Calculated properties

Compound; Symmetry; System; Functional; Result; expt.
Ag4S3; I41/amd; -; DFT-LDA; electronic density of states near the Fermi level (within about 0.4 eV) 0.388 states/eV per atom; -
IrCuAl2; P63mc; -; MACE-MPA-0 (machine-learned potential); mean atomic volume 14.8 A^3/atom; -
NiZnAl4; I41/amd; -; SevenNet-0 (machine-learned potential); wavenumber of the lowest-lying optical phonon at the Brillouin zone centre (negative if imaginary) 101.7 1/cm; -
cubic strontium ferrate(IV); -; +3% uniaxial strain along [001]; WC; magnetic moment per atom 0.69 μB/atom; unstrained SrFeO3 (Pm-3m): saturation moment per atom = 0.7 μB (in a saturating field, 4 K, pulsed-field magnetization along [111])